DFT results

| Crystal | Symmetry | Case | experiment | Theory | Theoretical band gap [eV] |
|---|---|---|---|---|---|
| InGa2Al2As5 | Cm | - | - | DFT (r2SCAN) | 1.0 |
| trigonal MgSiN2 | P3m1, No. 156 | - | MgSiN2 (wurtzite-type superstructure, orthorhombic, Pna21): band gap 5.6 eV (powder, X-ray absorption and emission spectroscopy) | HSEsol | 2.7 |
| monoclinic InGaAl2P3As | Pm, No. 6 | - | - | DFT (PBE) | 1.2 |
| rhombohedral GeSe | - | 2D sheet, 2-layer stack | GeSe (Pnma): band gap 1.26 eV (nanostructure, 4 layers, diffuse reflectance) | DFT-LDA | 0.9 |
| Cd5HgS6 | Cm | - | - | DFT-LDA | 0.7 |
| orthorhombic ZrSnS4 | Imma, No. 74 | - | - | DFT (r2SCAN) | 0.7 |
| rhombohedral Al4C3 | R-3m | (11-20) surface, 6.6 Å film | bulk Al4C3 (R-3m): band gap 3.0 eV (approximate value) | DFT-LDA | 1.4 |
| rhombohedral Na2TaNbO6 (11-20) surface | R-3, No. 148 | t_film = 8.2 Å | - | DFT (PBEsol) | 2.5 |
| monoclinic SnSi3O8 | C2, No. 5 | - | - | SCAN | 4.2 |
| alpha-PbO2-type GeO2 | - | - | GeO2 (rutile, P42/mnm): band gap 4.68 eV | HSE06@PBE | 3.8 |
| hexagonal Na3I2Br | P-6m2, No. 187 | - | - | hybrid DFT (HSE06) | 4.3 |
| rhombohedral ScGaZnO4 | R3m, No. 160 | - | - | HSE03 | 4.0 |